DFT results

| crystal | space group | case | functional | result | observed |
|---|---|---|---|---|---|
| (11-20)-oriented InAlAsSb surface | P3m1 | 13.0 Å film | DFT-r2SCAN | VBM depth below vacuum 5.14 eV | - |
| (100)-oriented ordered Zr$_{0.5}$Ti$_{0.5}$O$_2$ surface | Pmma | 3.9 Å film | r2SCAN0 | computed smallest direct gap 6.012 eV | bulk Zr0.5Ti0.5O2 (alloy, Pbcn): band gap 3.65 eV (diffuse reflectance at room temperature) |